Simulation summary

| Compound | Symmetry | Case | Method | Result | experiment |
|---|---|---|---|---|---|
| Ti10CdIn | C2/m | -2% uniaxial strain along [100] | r2SCAN | a 8.191 Å; unit-cell edge length b 8.339 Å; unit-cell edge length c 6.539 Å; volumetric mass density 5.526 g/cm3; average nearest-neighbor distance 2.862 Å; shortest Cd nearest-neighbour distance 2.922 Å | - |
| LaScO3 (lanthanum scandate) | Imma | - | HSE06 | atomic volume 13.2 Å3/atom | LaScO3 (Pnma): volume 13.31 Å³/atom (diffraction) |
| B3N2P | I-4m2 | +1.5% biaxial strain in the (110) plane | r2SCAN | lowest zone-centre optic mode frequency (negative when imaginary) 363.8 cm-1 | - |
| LaCoNiP2 | I-4m2 | +1% biaxial strain in the (001) plane | HSE06 | DOS within ~0.2 eV of E_F 0.327 states/eV per atom; spin polarization near the Fermi level -5.59 %; maximum spin magnetic moment on a single atom 1.780 Bohr magnetons; E_strain 1.772 meV per atom; mean in-plane stress (negative in compression) 1.738 GPa | - |